DFT results

crystal & symmetry & case & method & average volume per atom [Å3/atom] & experiment \\
\hline
orthorhombic iron diboride (FeB$_2$) & Pnma, #62 & -2% biaxial strain parallel to (010) & DFT-PBEsol & 6.8 & unstrained FeB2 (P6/mmm): volume 8.12 Å³/atom (diffraction) \\
tetragonal Ge$_2$NiPtTi$_2$ & P$\bar{4}$m2, #115 & - & DFT-PBEsol & 16.0 & - \\